{"formula": "C1 N2 O3 Ti12", "sg": "Cmm2, orthorhombic", "xc": "MACE-MPA-0 (machine-learned potential)", "mean atomic volume [Å³/atom]": 12.4}
{"formula": "Co1 Fe2 Rh6 Ti3", "sg": "C2/m, monoclinic", "xc": "PBEsol", "mean atomic volume [Å³/atom]": 13.1}
{"formula": "Se5 Te1 Zr6", "sg": "P-62m, hexagonal", "xc": "PBEsol", "mean atomic volume [Å³/atom]": 19.9}
{"formula": "Pb4Sn4Te5Se3", "sg": "Cm", "xc": "r2SCAN+rVV10", "mean atomic volume [Å³/atom]": 31.2}
{"formula": "Cs1 Cu1 Se1", "sg": "Cmcm, orthorhombic", "xc": "PET-MAD-S 1.6 (machine-learned potential)", "mean atomic volume [Å³/atom]": 36.8}
{"formula": "Re2Al", "sg": "I4/mmm", "xc": "SOGGA", "mean atomic volume [Å³/atom]": 14.0}
{"formula": "HgMg3Te4", "sg": "Pmm2", "xc": "r2SCAN", "mean atomic volume [Å³/atom]": 34.2}
{"formula": "Mo3 Re1 Sn4 W4", "sg": "Amm2, orthorhombic", "xc": "r2SCAN", "mean atomic volume [Å³/atom]": 18.5}
{"formula": "Ca2 Mn1 N3", "sg": "P-1, triclinic", "xc": "PBEsol", "mean atomic volume [Å³/atom]": 12.9}
{"formula": "Al1 Ga2 P2 Sb1", "sg": "Cm, monoclinic", "xc": "PBEsol", "mean atomic volume [Å³/atom]": 22.7}
{"formula": "Cs2 H4 Ni1", "sg": "I4/mmm, tetragonal", "xc": "LDA", "mean atomic volume [Å³/atom]": 20.2}
{"formula": "BeCd2SeTe2", "sg": "Imm2", "xc": "HSE06", "mean atomic volume [Å³/atom]": 28.5}
{"formula": "Bi2 Ge1 S2 Te2", "sg": "R3m, rhombohedral", "xc": "optB88-vdW", "mean atomic volume [Å³/atom]": 29.6}
{"formula": "Al3 As1 Ga1 Sb3", "sg": "R3m, rhombohedral", "xc": "r2SCAN", "mean atomic volume [Å³/atom]": 27.7}
{"formula": "La1 Ru1 Sn3", "sg": "I4mm, tetragonal", "xc": "r2SCAN", "mean atomic volume [Å³/atom]": 25.2, "experiment": "La1 Ru1 Sn3 (Pm-3n): volume = 23.34 Å³/atom (diffraction)"}
{"formula": "Co4 Ir2 Ni1", "sg": "Imm2, orthorhombic", "xc": "PBEsol", "remark": "doubtful: it relaxed to a cell whose proportions differ from the given one's by over 8%", "mean atomic volume [Å³/atom]": 11.5}
{"formula": "Hf3 S2 Se1 Te3", "sg": "Cm, monoclinic", "xc": "rVV10", "mean atomic volume [Å³/atom]": 28.1}
{"formula": "Cu1 Hf4 Rh1", "sg": "P4/mmm, tetragonal", "xc": "PBEsol", "mean atomic volume [Å³/atom]": 18.2}
{"formula": "Ga4 La1 Rh1 Si2", "sg": "P4/mmm, tetragonal", "xc": "HSE06", "mean atomic volume [Å³/atom]": 18.3}
{"formula": "Fe1 Sn2 Y6", "sg": "P-62m, hexagonal", "xc": "PBEsol", "mean atomic volume [Å³/atom]": 26.3}
{"formula": "As1 La2 Pd1", "sg": "Cmcm, orthorhombic", "xc": "r2SCAN", "mean atomic volume [Å³/atom]": 28.1}
{"formula": "Co1 Ga1 Zr2", "sg": "P21/m, monoclinic", "xc": "PBEsol", "mean atomic volume [Å³/atom]": 17.5}
{"formula": "Cr1 Fe1 O6 Sr4", "sg": "C2/m, monoclinic", "xc": "r2SCAN", "remark": "not the ground state; doubtful: the run may have ended in a false, metastable or unconverged electronic or spin state", "mean atomic volume [Å³/atom]": 14.7}
{"formula": "As1 In4 P2 Sb1", "sg": "P3m1, trigonal", "xc": "PBEsol", "mean atomic volume [Å³/atom]": 28.3}